Simulation summary

Nb2CdO6 in C2/m by r2SCAN+rVV10 → computed band gap 3.8 eV
NbBO6Te in P21 by an optimally tuned hybrid with spin-orbit coupling → computed band gap 5.4 eV
Al2CdTe4 in I-42m by HSEsol → computed band gap 2.1 eV
ThSeS in P21/c by r2SCAN+rVV10 → computed band gap 2.2 eV
Ge(TeO3)2 in P21/c by HSE06 → computed band gap 5.5 eV
PdCs2Br6 in I4/mmm by HSE06 → computed band gap 1.2 eV [experimental value: PdCs2Br6 (Fm-3m): band gap = 1.58 eV (single crystal, diffuse reflectance)]
HfAuRbTe3 in P-1 by HSE06 → computed band gap 0.8 eV
Pt2GeSiTe2 in P-1 by r2SCAN+rVV10 → computed band gap 0.0 eV
IrSbAs in P21/c by HSE06 → computed band gap 1.3 eV [experimental value: IrSbAs (phase not stated): band gap = 0.4 eV (ceramic, approximate thermal gap, sintered sample, data up to 800 K, resistivity versus temperature)]
Ir3ScH in Pm-3m by r2SCAN → computed band gap 0.0 eV
ThLuO2N in P3m1 by HSE06 → computed band gap 4.5 eV
Tl2SiAs2 in Ibam by HSE06 → computed band gap 0.0 eV